Computed values

| compound | symmetry | lab value | functional | result |
|---|---|---|---|---|
| BaAuSn3 | I4mm | a = 4.997, c = 11.111 Å (293 K, diffraction) | r²SCAN | crystallographic density Dx 8.017 g cm⁻³; mean nearest-neighbour distance 2.962 angstrom; a 5.060 angstrom; cell parameter along the c axis 11.17 angstrom; average distance from the Au site to its 5 nearest neighbors 2.785 angstrom |
| Sr2ZnO3 | Immm | - | HSE06 | crystallographic density Dx 5.453 g cm⁻³; mean nearest-neighbour distance 2.320 angstrom; a 3.393 angstrom; b 5.036 angstrom; cell parameter along the c axis 10.29 angstrom; average distance from the Sr site to its 6 nearest neighbors 2.512 angstrom |
| YTaGe | P4/nmm | - | r²SCAN | crystallographic density Dx 8.998 g cm⁻³; mean nearest-neighbour distance 2.841 angstrom; a 4.030 angstrom; cell parameter along the c axis 7.784 angstrom; average distance from the Ta site to its 8 nearest neighbors 2.816 angstrom |
| GeIn4STe6 | P-3m1 | - | r2SCAN+rVV10 | crystallographic density Dx 6.258 g cm⁻³; mean nearest-neighbour distance 2.879 angstrom; a 4.181 angstrom; cell parameter along the c axis 23.31 angstrom; average distance from the In site to its 6 nearest neighbors 2.948 angstrom |